[HSE06] Ta4ReTe10 (Cm), +2% biaxial strain in the (001) plane, other dimensions held: computed band gap Eg = 0.00 eV
[rev-vdW-DF2] diarsenic trisulfide (P-1): volume = 24.3 A^3/atom [lab value: volume = 24.42 Å³/atom (diffraction)]
[PBEsol] VTi2Si3C6 (P3m1), +2% uniaxial strain along [11-20], other dimensions held: reflectivity at 589 nm = 42.84 %, refractive index at 589 nm = 4.255, extinction coefficient at 589 nm = 1.470, refractive index at 193 nm = 2.012, extinction coefficient at 193 nm = 1.745
[PBEsol+SOC] MnCo2Ge (Fm-3m), +1.6% equibiaxial strain in (001): D(E) averaged from about 0.2 eV below to about 0.2 eV above EF = 0.325 states/eV per atom, highest spin magnetic moment among all atomic sites = 3.031 Bohr magnetons, maximum absolute local orbital moment = 0.029 Bohr magnetons [lab value: unstrained MnCo2Ge (L21, Fm-3m): ordered moment = 3.6 μB (for Mn)]
[r2SCAN-L] L10 TiRh, under biaxial strain of +2% in the (001) plane, other dimensions fixed: D(E) averaged from about 0.2 eV below to about 0.2 eV above EF = 1.361 states/eV per atom, ⟨vF⟩ = 3.267 10⁵ m/s, energy relative to the unstrained structure = 13.92 meV per atom, average in-plane stress (tensile positive) = 7.399 GPa
[r2SCAN] Hg2Cd3Se3Te2 (Cm): enthalpy of formation = -0.48 eV atom⁻¹
[HSE06] Nb4N3 (Cmmm): computed band gap Eg = 0.00 eV [lab value: NbN0.75 (alloy): band gap = 0 eV (metallic, no gap)]
[r2SCAN] HfZrNi2Au (Cmmm), under biaxial strain of +2% in the (001) plane, other dimensions fixed: average nearest-neighbor distance = 2.612 Å, shortest bond length from Hf to its first coordination sphere = 2.627 Å, d_max from Hf to its first coordination shell = 2.681 Å
[PBEsol+DMFT] chromium sulfide chloride (Pmmn), +1% equibiaxial strain in (001): computed band gap Eg = 1.17 eV
[LDA] UFe2Si2 (I4/mmm), under biaxial strain of +2.25% in the (001) plane, other dimensions fixed (remark: doubtful): energy relative to the unstrained structure = 21.25 meV per atom, average in-plane stress (tensile positive) = 10.54 GPa
[rVV10] C18H19Cl2FeN6O3S2 (Cc): volume = 10.9 A^3/atom [lab value: volume = 11.01 Å³/atom (110 K, diffraction)]
[r2SCAN] Zr3O (P6322), -0.5% biaxial strain in the (0001) plane: lattice strain Δd/d0 of the (0001) planes = 0.381 %
[r2SCAN] Rb4ZnCdGeSn (Cm), Cm atomic arrangement with 67% mixed pairs: enthalpy of formation = -0.22 eV atom⁻¹
[PBEsol] PbCd2ZnSe4 (Pm), Pm atomic arrangement with 46% mixed pairs: volume = 28.7 A^3/atom
[r2SCAN] TlNiF3 (Pm-3m), on the lattice of TlPdF3: isotropic shear modulus μ (Hill approximation) = 25.55 GPa, Young's modulus (Voigt–Reuss–Hill average) = 64.57 GPa, stiffness matrix element C11 = 71.00 GPa, stiffness matrix element C12 = 32.82 GPa, stiffness matrix element C44 = 31.05 GPa, highest spin magnetic moment among all atomic sites = 1.810 Bohr magnetons
[PBEsol] BaSrMg2Ag2 (Fmm2): volume = 28.9 A^3/atom